DFT results

PBE0 predicts that 2H-SnS2 (P-3m1) (+1.6% biaxial strain in the (0001) plane, other dimensions held) has a calculated smallest valence-to-conduction band gap at the same k-point of 2.839 eV. As measured, unstrained SnS2 (P-3m1) has a smallest direct gap of 2.88 eV (optical measurement).